DFT results

Q: What does PBE give for B1 indium(III) nitride?
A: The bulk modulus is 160 GPa.
As measured, InN (Fm-3m) has a bulk modulus of 170 GPa (rocksalt).

Q: What does PBE+D3(BJ) give for Pb2ZrGeO6 (Amm2) (Amm2 ordered phase, 50% dissimilar pairs)?
A: The hole mass (harmonic mean over directions) is 0.535 m_e and the energy relative to the Pmm2 order is 11.83 meV/atom.

Task: estimate the r2SCAN result for Li2TaNbO6 (R3).
Answer: lowest optical phonon at the zone centre (negative if imaginary) 150.6 cm⁻¹, mean electronic relative permittivity 4.800, long-wavelength refractive index (mean over directions) 2.191 and birefringence (extraordinary less ordinary index) -0.019

Q: What does PBE give for LiF (lithium fluoride)?
A: The lattice constant a is 4.059 Å, the density is 2.576 g/cm³ and the mean distance to the nearest neighbour is 2.030 Å.
In the lab, it shows a = 3.99 Å (fcc, 0 K, extrapolated from room temperature to static limit, zero-point motion removed) and a density of 2.601 g/cm³ (NaCl type).

Task: estimate the LDA (VWN) result for TiPdSi2 (Pmc21) (+1% biaxial strain in the (100) plane, other dimensions held).
Answer: density of states within about 0.2 eV of the Fermi level 0.441 states/eV per atom

Task: estimate the PBE0@PBE result for InAlS3 (P63/mmc).
Answer: calculated band gap 2.9 eV

Q: What does HSE06@PBE give for MgSnZn2O4 (Cm) (uniaxial [001] strain of +1.5%)?
A: The calculated smallest direct gap is 2.896 eV.

Q: What does LDA (VWN) give for C11b Cr2Al (I4/mmm)?
A: The density of states within about 0.2 eV of the Fermi level is 0.887 states/eV per atom and the mean Fermi velocity is 2.611 10⁵ m/s.

Task: estimate the PW91 result for Ca2Ga2O5 (Ima2) (on the lattice of Ca2In2O5).
Answer: calculated band gap 1.3 eV

Task: estimate the PBE result for SrCaFeNbO6 (F-43m) (remark: not the ground state).
Answer: largest spin moment on one atom 3.733 μB

Task: estimate the SCAN result for ScVPSb (P63mc) (at 15 gigapascals).
Answer: calculated band gap 0.0 eV

Q: What does r2SCAN give for CuCdSe2 (R3m)?
A: The volume is 24 Å³/atom.

Q: What does MACE-MPA-0 (machine-learned potential) give for CaO (calcia)?
A: The longitudinal speed of sound in a polycrystal is 7.926 km/s, the transverse speed of sound in a polycrystal is 4.786 km/s and the elastic Debye temperature is 652.0 K.
As measured, it has a longitudinal speed of sound of 7.945 km/s (lime, polycrystal, 298 K, 98% dense, ultrasonic interferometry), a transverse speed of sound of 4.739 km/s (rock salt, 273 K, Hill average of single-crystal constants, ultrasonic pulse) and a Debye temperature of 674.4 K (rock salt, single crystal, 298 K, from elastic constants, Hill average from single-crystal constants).

Task: estimate the PBEsol result for BAlAsN (P3m1).
Answer: mean electron effective mass 0.25 m_e

Task: estimate the PBE result for α-quartz germanium oxide (uniaxial [11-20] strain of -0.75%).
Answer: volume 14 Å³/atom
As measured, unstrained GeO2 (P3121) has a volume of 13.54 Å³/atom (298 K, diffraction).

Task: estimate the r2SCAN result for HfZrS4 (P-3m1) (at 4 gigapascals).
Answer: calculated smallest direct gap 1.434 eV